Computed values

compound	space group	system	experiment	method	result
TaPt2	I4/mmm	-	TaPt2 (Cmcm): volume = 15.90 Å³/atom (diffraction)	optB86b-vdW	volume 16 Å³ per atom
AlC₄Hf₂Ti	Pmmm	-	-	DFT (PBEsol)	lowest zone-center optical phonon frequency (negative if imaginary) 128.1 cm⁻¹; electron-phonon coupling parameter 0.460; electron mean free path λ (300 K) 7.210 nm
NiPt2Ag3Bi6	R-3	-	-	HSE06 hybrid DFT	heat of formation -0.2 eV atom⁻¹
CuGaRh₂	Fm3̄m	-	-	DFT-LDA	heat of formation -0.4 eV atom⁻¹
Mg₄PbSeTe₄	I4/mmm	-	-	HISS	volume 27 Å³ per atom
TaNbIn	I4mm	-	-	WC	electronic density of states near the Fermi level (within about 0.2 eV) 0.750 states/eV per atom; average v_F 3.664 10⁵ m/s
AsCaIMg	R3̄m	-	-	rVV10	elastic constant C13 13.07 GPa; elastic constant C33 39.64 GPa; elastic constant C44 10.17 GPa; Voigt-Reuss-Hill Poisson ratio ν_VRH 0.267
ZnRhF6	R-3	+2.4% biaxial strain in the (0001) plane, other dimensions held	-	SevenNet-0 (machine-learned potential)	E_strain 1.771 meV atom⁻¹; average in-plane stress (σ_xx + σ_yy)/2 (tensile > 0) 0.939 GPa
BeZn2OTe2	P63mc	-	-	MACE-MPA-0 (machine-learned potential)	heat of formation -0.7 eV atom⁻¹
AlInN₄Sc₂	P3m1	at p = 8 GPa	-	PET-OMAD-S (machine-learned potential)	lattice thermal conductivity (κ_xx + κ_yy + κ_zz)/3 at 300 K 23.82 W m-1 K-1; basal-plane (⊥ c) lattice thermal conductivity at T = 300 K 20.85 W m-1 K-1; lattice thermal conductivity parallel to c (300 K) 29.76 W m-1 K-1; lattice thermal conductivity (κ_xx + κ_yy + κ_zz)/3 at 300 K with one isotope per element 23.85 W m-1 K-1
CuInTe2	I-42d	-1% uniaxial strain along [100]	-	r2SCAN meta-GGA	E_strain 0.349 meV atom⁻¹; applied uniaxial stress (σ > 0 for tension) -0.366 GPa
CSY₂	R3m	-	-	DFT (PBEsol)	heat of formation -1.3 eV atom⁻¹
Os₃Ti₂Zr	P3̄m1	-	-	PET-OMAD-S (machine-learned potential)	Hill shear modulus 103.7 GPa; E_Hill 269.3 GPa; highest Gamma-point phonon wavenumber of the calculated cell 267.8 cm⁻¹; alloy formation enthalpy from the Pm3̄m parent compounds TiOs and ZrOs 51.74 meV atom⁻¹; Voigt-Reuss-Hill Poisson ratio ν_VRH 0.299; longitudinal wave speed c_L in a polycrystal 5.138 km/s
Bi₂CuO₆Re	C2/m	-	-	HSE06 hybrid DFT	theoretical E_g (direct) 1.966 eV
Lu2CrO6	I-42m	-	-	PET-MAD-S 1.6 (machine-learned potential)	lowest zone-center optical phonon frequency (negative if imaginary) 73.31 cm⁻¹
Au₇V	Fm3̄m	in the VRh₇ lattice	-	HISS	theoretical electronic band gap 0.0 eV